DFT results

compound & symmetry & case & lab value & theory & remark & result \\
\hline
monoclinic ordered GaSe0.75S0.25 & Cm & nanosheet, 1L & - & PBEsol+D3+SOC & - & calculated VBM–CBM gap 2.05 eV \\
fluoroperovskite cesium calcium fluoride & - & - & bulk modulus = 50.9 GPa (from measured elastic constants) & PW91 & - & bulk modulus B0 51 GPa \\
rhombohedral PbSi9 & R3m & - & - & MACE-MPA-0 (machine-learned potential) & - & volume per atom 22.2 Å3/atom \\
trigonal ordered CdS0.5Se0.5 & P3m1 & neutral native sulfur interstitial, 36-atom host supercell & - & HSE06@PBE & - & calculated width of the largest electronic gap close to EF 1.496 eV; calculated gap between the highest occupied and lowest unoccupied levels 1.496 eV \\
monoclinic GaAlIn2P4 & Cm & (010) facet, thickness t = 4.0 Å & - & DFT-PBE & - & electron affinity (EA) 3.64 eV \\
monoclinic CuAuHf4 & C2/m & (100) facet, thickness t = 11.4 Å & - & DFT-PBE & - & calculated VBM–CBM gap 0.00 eV \\
trigonal SnTaS4 & P-3m1 & neutral tin-site vacancy, relative to the pure elements, supercell of 24 atoms & - & PBE+D3(BJ) & - & E_f 5.14 eV \\
shandite-type Sn2Ni3S2 & R-3m & - & - & DFT-r2SCAN & doubtful & electronic DOS in a window of about ±0.4 eV centered on the Fermi energy 0.430 states/eV per atom \\
chalcopyrite zinc tin arsenide & I-42d & (110) facet, thickness t = 10.3 Å & bulk ZnSnAs2 (I-42d): band gap = 0.7 eV & optB88-vdW & - & calculated Eg (direct) 0.357 eV \\
orthorhombic ordered Sn0.5Si0.5O2 & Cmmm & neutral oxygen-site vacancy (4-fold site), relative to the pure elements, supercell of 24 atoms & - & DFT-r2SCAN & doubtful: a label or description may not fit the structure that was computed & E_f 4.02 eV \\
monoclinic HgK4PAs & Cm & - & - & DFT-PBEsol & - & a-axis lattice constant 9.805 Å; b-axis lattice constant 5.661 Å; unit-cell edge length c 9.671 Å; crystal density 3.042 g/cc; mean nearest-neighbor separation 2.928 Å; mean bond length at the Hg site for 2-fold coordination 2.437 Å \\
trigonal GeSi5 & P3m1 & (11-20) facet, slab thickness 3.9 Å, H-passivated & - & PBE0@PBE & - & calculated Eg (direct) 3.512 eV \\
HfN & P63/mmc & - & HfN (Fm-3m): volume = 11.53 Å³/atom (diffraction) & DFT-PBEsol & - & volume per atom 11.3 Å3/atom \\
Ge2ZrTiO8 & C222 & neutral O vacancy (next to 2 Ge, 2 O and 1 Ti), 36-atom cell & - & DFT-PBEsol & - & avg. 1NN radial relaxation around the defect (+ outward, − inward) 0.054 Å; largest displacement of a host atom 0.479 Å \\
ordered Sb2Se2.5S0.5 & - & nanosheet & - & DFT-PBE & - & electron affinity (EA) 4.95 eV \\
GeSi2 & P3m1 & neutral Si vacancy (next to 1 Ge and 3 Si), 24-atom cell & - & DFT-PBEsol & - & avg. 1NN radial relaxation around the defect (+ outward, − inward) -0.205 Å; largest displacement of a host atom 0.573 Å \\
orthorhombic Ta2LaKO6 & Cmmm & nitrogen on the oxygen site (site 1 of 3), 1-in-18 replacement & - & DFT-PBEsol & - & a-axis lattice constant 5.684 Å; b-axis lattice constant 5.680 Å; unit-cell edge length c 8.017 Å; doped-site bond distance d_avg, averaged over the 2 nearest neighbours 1.944 Å; volume change per atom 0.040 % \\
CuAu-ordered GaP0.5As0.5 & - & neutral arsenic on the gallium site, 32-atom host supercell & undoped GaP0.5As0.5 (alloy, F-43m): band gap = 2.0 eV (300 K) & PBE0@PBE & - & calculated width of the largest electronic gap close to EF 1.185 eV; calculated gap between the highest occupied and lowest unoccupied levels 1.185 eV \\
rhombohedral Na2Sb4O11 & R-3c & neutral sodium-site vacancy, 34-atom host supercell & - & DFT-r2SCAN & - & total magnetic moment per cell 1.007 μB; maximum spin magnetic moment on a single atom 0.126 μB \\
tetragonal ZrHfGe2O8 & I-4 & - & - & DFT-r2SCAN & - & elastic constant C44 82.48 GPa; Poisson's ratio νH in the Hill approximation 0.310; polycrystalline P-wave velocity 7.141 km s⁻¹; polycrystalline shear wave velocity 3.745 km s⁻¹; Debye temperature (elastic) 571.3 K \\
monoclinic PdPt2TiSi4 & Pm & antimony on the silicon site (site 1 of 4), Sb doping level: 25% & - & LAK & - & electronic DOS in a window of about ±0.4 eV centered on the Fermi energy 0.511 states/eV per atom \\
ScAlO3 & R3c & - & - & RPBE & doubtful: it includes the strain energy of another functional's geometry & formation enthalpy -3.02 eV atom⁻¹ \\
θ-alumina & C2/m & (100) facet, thickness t = 11.6 Å & Al2O3 (phase not stated): mean surface energy = 0.905 J/m² (polycrystal) & DFT-PBEsol & doubtful: it includes the strain energy of another functional's geometry & surface energy γ 0.79 J m⁻² \\
Li4BaSe2I2 & P4/mmm & Bi substituting for Se, 1 in 8 & - & DFT-PBE & - & calculated width of the largest electronic gap close to EF 0.400 eV; calculated gap between the highest occupied and lowest unoccupied levels 0.400 eV \\
trigonal AlInPAs & P3m1 & (11-20) facet, thickness t = 6.1 Å & - & WC & doubtful: it includes the strain energy of another functional's geometry & surface energy γ 0.70 J m⁻² \\
Si5Ge7N16 & P1 & neutral N vacancy (site 16 of 16), 28-atom cell & - & DFT-PBE & doubtful & calculated width of the largest electronic gap close to EF 0.894 eV \\
B3 magnesium telluride & - & - & band gap = 3.5 eV (quoted in the Experimental column of Table 1) & DFT-PBE & - & calculated Eg (direct) 2.355 eV \\
rhombohedral ordered Sc0.75Al0.25N & R-3m & (11-20) facet, thickness t = 6.3 Å & - & PET-OMat-S (machine-learned potential) & - & surface energy γ 2.31 J m⁻² \\
cubic Co20Ti3B6 & Fm-3m & neutral native cobalt interstitial, 29-atom host supercell & - & DFT (LDA) & - & electronic DOS in a window of about ±0.4 eV centered on the Fermi energy 1.134 states/eV per atom; spin polarization near the Fermi level -44.44 %; total magnetic moment per cell 15.71 μB; maximum spin magnetic moment on a single atom 1.465 μB \\
tetragonal TlNi2Se2 & I4/mmm & sulfur on the selenium site, 1-in-10 replacement & - & DFT-PBEsol & - & electronic DOS in a window of about ±0.4 eV centered on the Fermi energy 0.929 states/eV per atom \\
tetragonal ordered FeS0.5Se0.5 & P4mm & - & - & rev-vdW-DF2 & - & volume per atom 17.0 Å3/atom \\
trigonal SnAlSrH & P3m1 & phosphorus on the tin site, 1-in-9 replacement & - & TPSS & doubtful: it includes the strain energy of another functional's geometry & substitutional energy -0.52 eV \\